Simulation summary

* Ca3IrAl3Si2 (calcium iridium aluminum silicide), film with its surfaces parallel to the (10-10) planes, about 12 Å thick (on the ordered crystal's own axes): v2-sregTM work function 3.00 eV
* intermetallic SrCaPtAl in R3m, rhombohedral, (11-20) slab, 8.6 Å film: LDA (remark: doubtful) density of states within about 0.2 eV of the Fermi level 0.742 states/eV per atom
* Sc2AgGa in P4/mmm, Sn substituting for Ga, 1 in 8: GAM density of states within about 0.4 eV of the Fermi level 0.857 states/eV per atom
* Pd3Ag2Sn in P2/m, Pt substituting for Pd (next to 6 Ag, 4 Pd and 2 Sn), 1 in 12: vdW-DF2 density of states within about 0.4 eV of the Fermi level 0.330 states/eV per atom
* Si3C2Ge in C222, orthorhombic: PBEsol density of states within about 0.4 eV of the Fermi level 0.123 states/eV per atom
* CsRb4F5 in C2/m, (100) surface, 5.8 Å film: optPBE-vdW electron affinity 2.16 eV
* MgHg3Zn2Te6 (magnesium mercury zinc telluride) in P3m1, trigonal, neutral zinc vacancy (site 1 of 2), 36-atom cell, from the pure elements: r²SCAN (remark: doubtful: it includes the strain energy of another functional's geometry) formation energy 2.50 eV
* intermetallic LaPt3Al2 in Cmcm, orthorhombic, (110) slab, 19.0 Å film: HSE06 calculated band gap 0.00 eV
* CaSnO3 in R-3, Fe substituting for Sn, 1 in 8: DD-r2SCANH (remark: doubtful) calculated widest gap near the Fermi level 3.726 eV [observed: undoped CaSnO3 (R-3): band gap 4.4 eV (powder, optical absorption)]
* WMoSTe3 in P3m1, P substituting for S (next to 3 Mo), 1 in 6: r2SCAN+rVV10 lattice constant a 3.450 Å, lattice constant c 27.52 Å, mean distance from the doped site to its 3 nearest neighbours 2.427 Å, change in volume per atom 0.151 %
* cinnabar-type HgO, iron dopant on a mercury site, 1 in 12: PBEsol+DMFT largest lasting moment of a d shell in the paramagnet 4.704 μB, largest instantaneous moment of a d shell 4.733 μB
* Mn4Co8PbSb3 (manganese cobalt lead antimonide) in Pm-3m, cubic: SevenNet-0 (machine-learned potential) volume 13.7 Å³ per atom
* Co2Pt2Ni7 in C2/m, (100) surface, 11.4 Å film: PBEsol density of states within about 0.2 eV of the Fermi level 1.350 states/eV per atom, spin polarisation near the Fermi level -68.22 %, largest spin moment on one atom 1.969 μB
* YRhAu2 in I-4m2, (100) surface, 12.5 Å film: PBEsol work function 3.90 eV
* MgTiO3 in P-1: HSE06 lattice constant a 5.418 Å, lattice constant b 5.460 Å, lattice constant c 5.724 Å, density 2.808 g/cm³, mean distance to the nearest neighbour 1.850 Å, shortest distance between two atoms 1.749 Å [observed: MgTiO3 (R-3): density 3.85 g/cm³]
* NaBH4 in P42/nmc: r2SCAN+rVV10 calculated widest gap near the Fermi level 6.736 eV, calculated gap between filled and empty levels 6.736 eV